ilmenite-type CuVO3 (space group R-3, No. 148), P replacing vanadium, 1 in 8 / DD-r2SCANH / calculated largest energy gap near the Fermi level: 0.881 eV / calculated HOMO-LUMO gap: 0.881 eV
ZrCl2I2 (space group P2/c, No. 13), neutral Cu in an interstitial position, 30-atom cell / DFT-LDA (remark: doubtful: a missing or small moment may come from starting with too little spin, or none) / calculated largest energy gap near the Fermi level: 1.720 eV
Ba3Y4O9 (space group R3) / HSE06 hybrid DFT / calculated largest energy gap near the Fermi level: 4.944 eV / calculated HOMO-LUMO gap: 4.944 eV; vs measured: band gap 5.59 eV (powder, diffuse reflectance)
tavorite LiNiSO4F, neutral O vacancy (site 1 of 4), 32-atom cell / RS-DDH / calculated largest energy gap near the Fermi level: 5.733 eV / calculated HOMO-LUMO gap: 5.733 eV / cell spin magnetic moment: 0.000 μ_B / max. atomic spin moment ms: 1.786 μ_B
Co2P2O7 (cobalt(II) pyrophosphate) (space group P21/c, No. 14) / HSE06 hybrid DFT (remark: not the ground state) / calculated largest energy gap near the Fermi level: 4.790 eV / calculated HOMO-LUMO gap: 4.790 eV / max. atomic spin moment ms: 2.703 μ_B
Sn2S3 (tin sesquisulfide), neutral S vacancy (4-fold site) in a sheet, 30-atom cell / HSE06 hybrid DFT / calculated largest energy gap near the Fermi level: 1.092 eV / calculated HOMO-LUMO gap: 1.092 eV
Sc6AlN7 (space group R-3, No. 148), neutral native N interstitial, 28-atom cell / HSE06 hybrid DFT / calculated largest energy gap near the Fermi level: 0.453 eV / calculated HOMO-LUMO gap: 0.000 eV
HZnOF (space group Pnma) / LC-ωPBE+SOC / calculated largest energy gap near the Fermi level: 10.38 eV / calculated HOMO-LUMO gap: 10.38 eV; vs measured: HZnOF (Pna21): optical gap 3.25 eV (298 K, indirect transition assumed in Tauc analysis, UV-Vis Tauc plot)
KNa2Cu3P2 (space group R-3m, No. 166) / r2SCAN meta-GGA / calculated largest energy gap near the Fermi level: 0.731 eV / calculated HOMO-LUMO gap: 0.731 eV
CsC2O2 (space group C2/m, No. 12) / HSEsol / calculated largest energy gap near the Fermi level: 4.190 eV / calculated HOMO-LUMO gap: 4.190 eV
M-type lutetium tantalate (space group C2/c, No. 15), Fe replacing Ta, 1 in 4 / r2SCAN+rVV10 / calculated largest energy gap near the Fermi level: 1.387 eV / calculated HOMO-LUMO gap: 1.387 eV
Sr8AuP5 (space group I-4) / B1WC / calculated largest energy gap near the Fermi level: 1.941 eV / calculated HOMO-LUMO gap: 1.941 eV
rock-salt cadmium sulphide, Gd replacing Cd, 1 in 16 / HSE06 hybrid DFT / calculated largest energy gap near the Fermi level: 1.180 eV / calculated HOMO-LUMO gap: 0.000 eV; vs measured: undoped CdS (wurtzite, zincblende): band gap 2.42 eV (300 K, direct)
CaAl2S4 (space group I422) / HSE06 hybrid DFT / calculated largest energy gap near the Fermi level: 4.661 eV / calculated HOMO-LUMO gap: 4.661 eV; vs measured: CaAl2S4 (Fddd): optical gap 4.83 eV (at 13 K, by optical absorption, on a single crystal)
ordered AgGaS1.5Te0.5 (space group C2, No. 5), Pb replacing Ga, 1 in 8 / r2SCAN+rVV10 / calculated largest energy gap near the Fermi level: 0.782 eV / calculated HOMO-LUMO gap: 0.085 eV
BaSn3O4 (space group P-62c, No. 190), Li replacing Sn, 1 in 12 / r2SCAN+rVV10 / calculated largest energy gap near the Fermi level: 2.240 eV / calculated HOMO-LUMO gap: 0.000 eV
ZnInAsTe (space group R3m) / HSE06 hybrid DFT / calculated largest energy gap near the Fermi level: 0.954 eV / calculated HOMO-LUMO gap: 0.954 eV
pyrite-type SiN2, Pt replacing Si, 25% Pt / DFT-LDA / calculated largest energy gap near the Fermi level: 2.317 eV / calculated HOMO-LUMO gap: 2.317 eV
wadsleyite (magnesium orthosilicate) (space group Imma, No. 74), Ti replacing Mg (site 1 of 3), 1 in 8 / DD-RSH-CAM (remark: doubtful) / calculated largest energy gap near the Fermi level: 4.740 eV; vs measured: undoped Mg2SiO4 (forsterite, Pnma): band gap 8.4 eV (single crystal)
NaSeAsS (space group Cc) / OFR2 / calculated largest energy gap near the Fermi level: 1.234 eV / calculated HOMO-LUMO gap: 1.234 eV
tetragonal germanium(IV) sulfide (space group I-42d, No. 122), neutral H in an interstitial position, 30-atom cell / GW (G0W0@r2SCAN) / calculated largest energy gap near the Fermi level: 2.040 eV; vs measured: undoped GeS2 (amorphous): optical gap 3.07 eV (298 K, Tauc gap)
Ga2Ge2O7 (space group C2/m, No. 12), Al replacing Ge, 1 in 6 / DFT-LDA / calculated largest energy gap near the Fermi level: 2.393 eV / calculated HOMO-LUMO gap: 0.000 eV
K2Ag2ZrS4 (space group C2, No. 5), neutral Zr-on-Ag antisite defect (site 1 of 2), 36-atom cell / revPBE0 (remark: doubtful) / calculated largest energy gap near the Fermi level: 1.778 eV
ordered Ga0.6Al0.4P (space group C2, No. 5), Sb replacing P (site 3 of 3), 1 in 15 / DFT (PBEsol) / calculated largest energy gap near the Fermi level: 1.369 eV / calculated HOMO-LUMO gap: 1.369 eV